DFT results

Nb [Im-3m]
functional: GGA-PBEsol
V/N: 18 A^3/atom
measured: volume = 18.56 Å³/atom (diffraction)

trigonal ordered In0.5Ga0.5N [P3m1, no. 156], at 6 GPa
functional: r²SCAN
V/N: 13 A^3/atom

monoclinic ordered In0.5Al0.5N [Cm, no. 8], -1.2% biaxial strain in the (100) plane
functional: GGA-PBEsol
computed smallest valence-to-conduction band gap at the same k-point: 1.268 eV
measured: In0.5Al0.5N (alloy, wurtzite, P63mc): optical gap = 2.56 eV (film, sputtered on sapphire, degenerate n-type 10^20-10^21 cm-3, Burstein-Moss shifted)

orthorhombic Pb4C3Ge [Amm2, no. 38]
functional: GGA-PBE
V/N: 23 A^3/atom

B2 RuHf
functional: GGA-PBEsol
remark: doubtful
bulk modulus: 217 GPa

orthorhombic ordered Mg0.75Zn0.25O [Pmmm, no. 47], -3% uniaxial strain along [100]
functional: GGA-PBEsol
distance from zinc to the furthest atom in its first coordination sphere: 2.133 Å
average transverse strain: 0.676 %

perovskite PdCaH3
functional: GGA-PBE
ΔE_f: -0.6 eV/atom

CrPbO4 [Cmmm], +1% biaxial strain in the (001) plane, other dimensions held
functional: DFT-LDA
net spin moment: 0.3 μ_B/atom

rhombohedral ZrHfAl4C5 [R3m, no. 160], -0.75% biaxial strain in the (0001) plane
functional: PET-OMat-S (machine-learned potential)
strain energy per atom: 1.923 meV/atom
mean biaxial stress (tension positive): -3.483 GPa

GaSe, two-dimensional structure
functional: GGA-PBE
computed smallest valence-to-conduction band gap at the same k-point: 1.907 eV

tetragonal Si2CGe [P-4m2, no. 115]
functional: PET-OMAD-S (machine-learned potential)
lowest optical-branch frequency at the BZ center (negative for an imaginary mode): 178.2 cm-1

GeScSbTe4, two-dimensional structure
functional: DFT-LDA
remark: doubtful
electron affinity χ: 5.2 eV

trigonal NiCuSrF6 [P-31c, no. 163]
functional: PBE+U
net spin moment: 0.1 μ_B/atom

SnSi13 [R3], on the lattice of GeSi13
functional: GGA-PBEsol
bulk modulus: 101 GPa

monoclinic SnHf3S8 [P2/m, no. 10]
functional: DFT-LDA
remark: doubtful: it includes the strain energy of another functional's geometry
ΔE_f: -1.4 eV/atom

trigonal InB5N5P [P3m1, no. 156]
functional: r²SCAN+D3(BJ)
V/N: 11 A^3/atom

hexagonal Ge3Hf3N8 [P-6, no. 174]
functional: GGA-PBEsol
remark: doubtful: it includes the strain energy of another functional's geometry
ΔE_f: -0.9 eV/atom

orthorhombic Cr2ScC2 [Fddd, no. 70]
functional: GGA-PBE
V/N: 11 A^3/atom

monoclinic RuHfPb2O6 [C2/m, no. 12]
functional: SevenNet-0 (machine-learned potential)
remark: without LO-TO splitting
highest-frequency Γ mode without LO–TO splitting: 699 cm-1

trigonal Zn2SnMgO4 [P3m1, no. 156]
functional: GGA-PBEsol
ΔE_f: -1.6 eV/atom

hexagonal Mo3NbN4 [P-6m2, no. 187], -0.5% biaxial strain in the (0001) plane
functional: GGA-PBE
remark: doubtful: the average over energy may be far from the value at the Fermi level itself, and can even change the other way
DOS near E_F (about ±0.4 eV): 0.455 states/eV per atom

tetragonal MnNaAs [P4/nmm, no. 129], +2.4% biaxial strain in the (110) plane
functional: TASK
largest single-site spin moment (m_max): 4.046 Bohr magnetons
measured: unstrained MnNaAs (P4/nmm): ordered moment = 4.01 μB (for Mn, at 14 K, by neutron diffraction)

orthorhombic Ni2RuIrZr2Si4 [C222, no. 21]
functional: optB88-vdW
DOS near E_F (about ±0.2 eV): 0.520 states/eV per atom

monoclinic ordered Zr0.5Ti0.5Cl4 [P2, no. 3]
functional: GW (G₀W₀@PBE)
computed energy band gap: 5.0 eV

cubic HfCaO3 [Pm-3m, no. 221], on the lattice of CaTiO3
functional: GGA-PBEsol
average electron effective mass: 0.43 m₀

Sn2S3Se [Pmc21], +2.4% uniaxial strain along [010], other dimensions held
functional: SevenNet-l3i5+D3(BJ) (machine-learned potential)
strain energy per atom: 4.193 meV/atom
stress along the uniaxial loading direction (positive for tension): 2.255 GPa

monoclinic ordered Hf0.5Ti0.5NbSi2 [Pm, no. 6], +0.75% biaxial strain in the (100) plane
functional: PET-OMAD-S (machine-learned potential)
V/N: 16 A^3/atom

BeZnO2 [I-42d]
functional: GGA-PBEsol
average electron effective mass: 0.36 m₀

monoclinic ordered Mg0.25Cd0.5Hg0.25Te [Cm, no. 8], +2.4% uniaxial strain along [001], other dimensions held
functional: HSE06+D3(BJ)
computed energy band gap: 1.4 eV

In3GaTe2Se2, sheet, +2% uniaxial strain in its plane, at right angles to a shortest lattice vector
functional: PBE+D3
remark: doubtful
E_vac − E_VBM: 5.6 eV

beta-Ge3N4
functional: GGA-PBE
remark: without LO-TO splitting
highest-frequency Γ mode without LO–TO splitting: 856 cm-1
measured: Ge3N4 (Fd-3m): highest zone-centre phonon = 854 cm⁻¹ (polycrystal, Raman)

monoclinic ordered Ga0.25Al0.75N [Pm, no. 6], +2% biaxial strain in the (010) plane
functional: GW (G₀W₀@PBE)
computed smallest valence-to-conduction band gap at the same k-point: 4.758 eV
measured: Ga0.25Al0.75N (alloy, wurtzite, P63mc): band gap = 5.25 eV (film, 300 K, deep-UV photoluminescence)